Simulation summary

Compound & Symmetry & System & Method & Remark & Result & measured \\
\hline
rhombohedral LaCaPO & R-3m & - & MACE-MPA-0 (machine-learned potential) & - & C44 49.89 GPa; ν_VRH 0.297; longitudinal sound velocity v_l (polycrystalline) 5.110 km s⁻¹; transverse elastic wave velocity in the polycrystal 2.748 km s⁻¹; θ_D^el 323.1 K & - \\
tetragonal Mg3WAu12 & P4/mmm & - & SevenNet-l3i5 (machine-learned potential) & without LO-TO splitting & maximum zone-center phonon frequency (no LO-TO splitting) 217 1/cm & - \\
monoclinic PdPtB & P2/m & - & DFT-PBEsol & - & near-Fermi-level density of states (DOS, window half-width ≈ 0.4 eV) 0.270 states/eV per atom; total energy with respect to the Pmn21-ordered phase -10.30 meV/atom & - \\
monoclinic Ti2NbTe4 & C2/m & under biaxial strain of +0.75% in the (001) plane & DFT-PBEsol & - & maximum first-shell bond length around niobium 3.183 Å; strain along the (001) plane normal -0.389 % & - \\
tetragonal BaLaFe4O7 & I-4 & - & mTASK & - & highest spin magnetic moment among all atomic sites 3.848 μB & - \\
BaRu3Cu2 & P6/mmm & - & DFT-PBEsol & - & C33 238.0 GPa; C44 64.15 GPa; ν_VRH 0.372; longitudinal sound velocity v_l (polycrystalline) 4.707 km s⁻¹; transverse elastic wave velocity in the polycrystal 2.126 km s⁻¹; θ_D^el 279.1 K & - \\
orthorhombic NbRh & Pmma & - & AM05 & - & near-Fermi-level density of states (DOS, window half-width ≈ 0.2 eV) 1.021 states/eV per atom; Fermi-surface average of v_F 4.053 10⁵ m/s & - \\
monoclinic MoIrNi & P2_1/m & under biaxial strain of -1% in the (001) plane & DFT-r2SCAN & - & near-Fermi-level density of states (DOS, window half-width ≈ 0.2 eV) 0.722 states/eV per atom; strain energy 3.516 meV/atom; average in-plane stress (tensile positive) -4.266 GPa & - \\
cubic MoMn3Te4 & P-43m & - & DFT-r2SCAN & doubtful & net magnetic moment μ 1.38 μB/atom & - \\
Mg2Ti2Ir2InAl & P-4m2 & -1% biaxial strain in the (001) plane & MACE-MPA-0 (machine-learned potential) & - & strain energy 0.931 meV/atom; average in-plane stress (tensile positive) -0.931 GPa & - \\
TlNbOBr4 & C2 & - & r2SCAN+rVV10 & - & minimum first-shell distance around Br 2.551 Å; maximum first-shell bond length around bromine 2.564 Å & - \\
rhombohedral Sr3RuS6 & R-3c & - & AM05 & doubtful: the average over energy may be far from the value at the Fermi level itself, and can even change the other way & near-Fermi-level density of states (DOS, window half-width ≈ 0.4 eV) 0.743 states/eV per atom & - \\
monoclinic CoNi2Pt3Al6 & Pm & - & MACE-MPA-0 (machine-learned potential) & - & incompressibility 186 GPa & - \\
TmZnIn & P63/mmc & - & DFT-HSE06 & - & net magnetic moment μ 0.38 μB/atom & - \\
monoclinic Fe2Mn3Pd4 & C2/m & - & PET-OMat-S (machine-learned potential) & not the ground state & E_form -0.04 eV per atom & - \\
tetragonal Cd2SiTe4 & I-42m & at the lattice parameters of Hg2SiTe4 & DFT-PBEsol & - & G_H 12.20 GPa; Young's modulus (Voigt–Reuss–Hill average) 31.72 GPa; C11 41.56 GPa; C12 13.87 GPa; C13 23.33 GPa & - \\
monoclinic CoCu11 & C2/m & under biaxial strain of +1.5% in the (010) plane & MEAM (force field) & - & strain energy 4.068 meV/atom; average in-plane stress (tensile positive) 3.636 GPa & - \\
tetragonal SrRu2SiP & I4mm & - & DFT-HSE06 & doubtful: it includes the strain energy of another functional's geometry & E_form -0.94 eV per atom & - \\
orthorhombic zinc silicon phosphide & Aem2 & - & B1WC & - & computed direct band gap 1.045 eV & ZnSiP2 (chalcopyrite, I-42d): smallest direct gap 2.98 eV (A transition, pseudodirect material) \\
orthorhombic Ga4SnSb2Te & Fmm2 & atomic ordering with I-42m symmetry & DFT-PBEsol & - & cell volume per atom 29.1 A^3/atom & - \\
trigonal Sc2GaF9 & P-3m1 & under uniaxial strain of -1.2% in the [0001] direction & DFT-r2SCAN & doubtful & harmonic average of the effective mass of holes over crystal directions 3.184 m₀ & - \\
orthorhombic C10H6N4O4 & Fmmm & - & r2SCAN+D3(BJ) & - & cell volume per atom 9.4 A^3/atom & volume 9.86 Å³/atom (293 K, diffraction) \\
orthorhombic Hf2PdN & Cmcm & - & DFT-PBEsol & - & incompressibility 202 GPa & - \\
monoclinic Sn2MnSe3S3 & Cm & under biaxial strain of +0.5% in the (001) plane & DFT-HSE06 & - & net magnetic moment μ 0.33 μB/atom & - \\